Computed values

| Crystal | Space group | Case | measured | Theory | Result |
|---|---|---|---|---|---|
| 2H-WS2 | - | - | band gap 1.4 eV (layered van der Waals crystal, 300 K, ionic liquid-gated ambipolar transistor transfer curves) | r²SCAN0 | calculated widest gap near the Fermi level 2.336 eV; calculated gap between filled and empty levels 2.336 eV |
| Hg2Zn3Se5 | Cm | neutral Se-on-Hg antisite (site 2 of 2), 30-atom cell | - | r²SCAN+rVV10 | calculated widest gap near the Fermi level 0.887 eV; calculated gap between filled and empty levels 0.887 eV |
| orthorhombic ZnGaNO | Pca21, No. 29 | substitutional Ge on the Ga site, on 1 of 8 sublattice sites | - | HSE06 | calculated widest gap near the Fermi level 2.448 eV; calculated gap between filled and empty levels 0.000 eV |
| rhombohedral Li2TaNbO6 | R3, No. 146 | substitutional Ti on the Ta site, on 1 of 4 sublattice sites | - | N12-SX | calculated widest gap near the Fermi level 4.171 eV; net spin moment of the cell 1 μB; largest spin moment on one atom 0.243 μB |
| orthorhombic Mg3MnO4 | Cmmm, No. 65 | - | - | HSE06 | calculated widest gap near the Fermi level 3.870 eV; calculated gap between filled and empty levels 3.870 eV; largest spin moment on one atom 4.393 μB |
| hexagonal Ba2TlPCl2 | P-6m2, No. 187 | - | - | HSE06@PBE | calculated widest gap near the Fermi level 1.276 eV; calculated gap between filled and empty levels 1.276 eV |
| sinoite (Si2N2O) | - | - | - | MS1 | calculated widest gap near the Fermi level 5.688 eV; calculated gap between filled and empty levels 5.688 eV |
| orthorhombic CsCuS | Cmcm, No. 63 | - | - | PBEsol | calculated widest gap near the Fermi level 1.459 eV; calculated gap between filled and empty levels 1.459 eV |
| Pd2OCl2 | I41/amd | - | - | HSE06 | calculated widest gap near the Fermi level 2.493 eV; calculated gap between filled and empty levels 2.493 eV |
| orthorhombic InGaSe2 | Pmma, No. 51 | - | - | r²SCAN+D3(BJ) | calculated widest gap near the Fermi level 1.092 eV; calculated gap between filled and empty levels 1.092 eV |
| rhombohedral MgVI4 | R-3m, No. 166 | substitutional Li on the Mg site, on 1 of 4 sublattice sites | - | rVV10 | calculated widest gap near the Fermi level 1.171 eV; calculated gap between filled and empty levels 0.000 eV |
| Li2B2S5 | Cmcm | Se substituting for S (site 1 of 3), 1 in 30 | - | DD-RSH-CAM | calculated widest gap near the Fermi level 4.507 eV; calculated gap between filled and empty levels 4.507 eV |